When RhSn (Pnma) (+2.4% biaxial strain in the (100) plane) is calculated with DFT (PBEsol), the mean atomic volume is 18.8 Å^3/atom. When unstrained RhSn (P213) is measured, the volume is 16.90 Å³/atom (diffraction).